Calculated properties

We ran DFT (PBEsol) on Cs3H2F [Cmmm] and found that its calculated bandgap energy is 2.17 eV.
When WMoNi2 [P4/mmm] is calculated with MS2 (remark: doubtful), the ⟨v_F⟩ is 3.632 10⁵ m/s.
We ran DFT (PBEsol) on HfFe2B2 [I4/mmm] (+0.75% biaxial strain in the (001) plane) and found that its magnetic moment is 0.00 Bohr magnetons per atom.
When Au2InGa2 [P63/mmc] (+2% uniaxial strain along [0001]) is calculated with optB86b-vdW, the density of states within about 0.2 eV of the Fermi energy is 0.343 states/eV per atom, the ΔE vs. the undeformed cell is 2.640 meV per atom and the axial stress under uniaxial loading (tensile positive) is 2.127 GPa.
We ran r2SCAN+rVV10 on SnGeSe2 [Pmn21] (+0.5% uniaxial strain along [100]) and found that its mean atomic volume is 25.5 A^3/atom.
When perovskite SrVO3 (+6.75% shear strain between [110] and [001]) is calculated with MACE-MPA-0 (machine-learned potential), the ΔE vs. the undeformed cell is 14.79 meV per atom and the shearing stress (τ) is 5.804 GPa.
We ran r2SCAN meta-GGA on NbO2 [P21/c] and found that its mean atomic volume is 11.7 A^3/atom. Experimentally, NbO2 (I41/a) has a volume of 11.72 Å³/atom (diffraction).
When MgPd3 [Pmmn] is calculated with LAK, the density of states within about 0.2 eV of the Fermi energy is 0.583 states/eV per atom.
We ran DFT (PBEsol) on U2Ni3Al [P63/mmc] and found that its a-axis lattice constant is 5.143 angstrom, its length of lattice vector c is 7.627 angstrom, its volumetric mass density is 12.91 g/cm3, its nearest-neighbor distance averaged over all atoms is 2.507 angstrom, its shortest bond length from U to its first coordination sphere is 2.628 angstrom and its longest U bond length in the first coordination shell is 3.197 angstrom.
We ran rSCAN on Ga5N2P2As [Imm2] (+2% uniaxial strain along [010]) and found that its calculated direct gap E_g,dir is 0.827 eV.
When Rb2CaSe2O8 [R-3m] (-2.25% biaxial strain in the (0001) plane) is calculated with HSE06 hybrid DFT, the mean atomic volume is 15.5 A^3/atom.
When NbFe4Rh [F-43m] (spins tetrahedral) is calculated with DFT-LDA, the density of states within about 0.2 eV of the Fermi energy is 1.645 states/eV per atom, the highest spin magnetic moment among all atomic sites is 1.243 μ_B and the ΔE vs. the FM-start solution is 100.4 meV per Fe atom.
We ran DFT (PBEsol) on CrAu8 [I4/mmm] and found that its a-axis lattice constant is 8.619 angstrom, its length of lattice vector c is 4.057 angstrom, its volumetric mass density is 17.93 g/cm3 and its nearest-neighbor distance averaged over all atoms is 2.834 angstrom.
We ran rev-vdW-DF2 on VW3Se8 [Pmm2] and found that its mean atomic volume is 20.4 A^3/atom.
When La2AgAs2O [C2/m] (+0.8% uniaxial strain along [001]) is calculated with HSE06 hybrid DFT, the a-axis lattice constant is 15.45 angstrom, the unit cell dimension b is 4.374 angstrom, the length of lattice vector c is 11.12 angstrom, the volumetric mass density is 6.802 g/cm3, the nearest-neighbor distance averaged over all atoms is 2.485 angstrom and the shortest bond length from La to its first coordination sphere is 2.372 angstrom.
We ran r2SCAN meta-GGA on Pt7In [Fm-3m] (remark: doubtful) and found that its density of states within about 0.2 eV of the Fermi energy is 1.044 states/eV per atom.